Q: What does r²SCAN give for Pb₇S₆Se in #12 (+1% uniaxial strain parallel to [001]) (remark: doubtful)?
A: The electron effective mass is 0.17 electron masses.

Q: What does PBE+D3(BJ) give for ice VIII (H₂O) (sheared by +1.8% between the [110] and [001] axes)?
A: The electron effective mass is 0.45 electron masses.

Q: What does PW91 give for GaLuO3 in R-3 (remark: doubtful: it includes the strain energy of another functional's geometry)?
A: The formation energy is -2.63 eV per atom.

Q: What does GGA-PBEsol give for In3GaP4 in Amm2?
A: The longest distance from P to its first shell of neighbours is 2.563 Å.

Task: estimate the r²SCAN result for Ta3AlC2 in P63/mmc.
Answer: density of states within about 0.4 eV of the Fermi level 0.172 states/eV per atom

Q: What does GGA-PBE give for ZrGeO4 in P-4m2 (remark: doubtful)?
A: The hole mass (harmonic mean over directions) is 1.623 m_e.

Q: What does r²SCAN give for AlInSc₅N₇ in #8?
A: The calculated smallest direct gap is 1.509 eV.

Q: What does SevenNet-0 (machine-learned potential) give for ZrBaTe₃ in #194?
A: The formation energy is -1.24 eV per atom.

Task: estimate the GGA-PBEsol result for Al₂PAs in #160 (under biaxial strain of +0.5% in the (0001) plane) (remark: without LO-TO splitting).
Answer: highest zone-center phonon 415 cm⁻¹

Q: What does MACE-MPA-0 (machine-learned potential) give for SnTi₂Pb₃O₉ in #8 (-1% uniaxial strain parallel to [001])?
A: The energy relative to the unstrained cell is 0.358 meV/atom and the uniaxial stress, positive in tension is -0.786 GPa.

Q: What does PET-OMat-S (machine-learned potential) give for SnMgN₂ in #187?
A: The bulk modulus is 131 GPa.

Q: What does GGA-PBE give for HgBaO₂ in #166 (+1.6% uniaxial strain parallel to [11̄00])?
A: The mean transverse strain is -0.415 %.

Q: What does GGA-PBEsol give for WMo2 in P-3m1 (+2.4% biaxial strain in the (0001) plane)?
A: The density of states within about 0.2 eV of the Fermi level is 0.583 states/eV per atom, the mean Fermi velocity is 7.133 10⁵ m/s, the energy relative to the unstrained cell is 24.16 meV/atom and the mean in-plane stress, positive in tension is 10.56 GPa.

Q: What does r²SCAN give for bixbyite In₂O₃ in #206 (under biaxial strain of -3% in the (001) plane)?
A: The volume is 12.8 Å³ per atom.
In the lab, unstrained In2O3 (Ia-3) shows a volume of 12.94 Å³/atom (diffraction).

Q: What does PET-OMat-S (machine-learned potential) give for FePtPdNi in Cmmm (+0.75% biaxial strain in the (001) plane)?
A: The energy relative to the unstrained cell is 1.541 meV/atom and the mean in-plane stress, positive in tension is 2.412 GPa.

Task: estimate the SevenNet-0+D3(BJ) (machine-learned potential) result for HfZrO4 in P-4m2 (+2% biaxial strain in the (001) plane) (remark: without LO-TO splitting).
Answer: highest zone-center phonon 623 cm⁻¹

Q: What does GGA-PBE give for InYN₂ in #139 (remark: doubtful)?
A: The hole mass (harmonic mean over directions) is 0.346 m_e.

Q: What does GGA-PBEsol give for InAlN2 in Cm (-0.8% biaxial strain in the (001) plane)?
A: The calculated smallest direct gap is 1.117 eV.
In the lab, Al0.5In0.5N (alloy, wurtzite, P63mc) shows an optical gap of 2.56 eV (film, sputtered on sapphire, degenerate n-type 10^20-10^21 cm-3, Burstein-Moss shifted).

Q: What does PBE+D3(BJ) give for beta-Sn₃N₄ (remark: without LO-TO splitting)?
A: The highest zone-center phonon is 752 cm⁻¹.

Q: What does PW91 give for Pt₄MgLi in #174 (+3.6% equibiaxial strain in (0001), other strain components zero)?
A: The density of states within about 0.2 eV of the Fermi level is 0.569 states/eV per atom, the energy relative to the unstrained cell is 42.43 meV/atom and the mean in-plane stress, positive in tension is 11.13 GPa.

Q: What does WC give for AgLi₅Cl₆ in #164 (-1.5% uniaxial strain parallel to [11̄00])?
A: The calculated band gap is 3.24 eV.

Task: estimate the PET-OMat-S (machine-learned potential) result for SnSi₆C₇ in #160 (-1.5% uniaxial strain parallel to [11̄00]).
Answer: volume 11.2 Å³ per atom

Q: What does PET-OMat-S (machine-learned potential) give for Sn3TeSSe4 in Cm (remark: doubtful: it relaxed to a cell whose proportions differ from the given one's by over 8%; without LO-TO splitting)?
A: The highest zone-center phonon is 268 cm⁻¹.

Task: estimate the LDA result for BN in #187 (under biaxial strain of +4.5% in the (0001) plane) (remark: without LO-TO splitting).
Answer: highest zone-center phonon 1155 cm⁻¹
When unstrained BN (hexagonal, AA' stacking, P63/mmc) is measured, the highest zone-centre phonon is 1366 cm⁻¹ (Raman spectroscopy).

Task: estimate the PET-OMat-S (machine-learned potential) result for Ni₂Ti₂GeSi₃ in #6 (under biaxial strain of +3% in the (001) plane).
Answer: energy relative to the unstrained cell 12.73 meV/atom and mean in-plane stress, positive in tension 4.499 GPa

Q: What does WC give for Ni₃CoZr₄Si₄ in #6 (in the Ti₄CoNi₃Si₄ lattice)?
A: The density of states within about 0.4 eV of the Fermi level is 0.512 states/eV per atom.

Task: estimate the LDA result for ZnTe in P6422 (+0.75% biaxial strain in the (0001) plane).
Answer: energy relative to the unstrained cell 0.797 meV/atom and mean in-plane stress, positive in tension 0.695 GPa

Q: What does WC give for ZrHf₃C₄ in #221?
A: The density of states within about 0.2 eV of the Fermi level is 0.131 states/eV per atom.

Task: estimate the PET-MAD-S 1.6 (machine-learned potential) result for InKNa₂F₆ in #225 (remark: without LO-TO splitting).
Answer: highest zone-center phonon 550 cm⁻¹

Task: estimate the PBE+D3(BJ) result for NbSe2 in P-3m1 (on the lattice of NbS2).
Answer: bulk modulus 110 GPa
Experimentally, unstrained NbSe2 (P63/mmc) has a bulk modulus of 41 GPa.

Task: estimate the PBE+D3 result for InGaO3 in Cm (-1.5% uniaxial strain along [010]) (remark: doubtful).
Answer: hole mass (harmonic mean over directions) 2.389 m_e

Task: estimate the PET-OMAD-S (machine-learned potential) result for Al₂GaInSb₄ in #6.
Answer: bulk modulus 49 GPa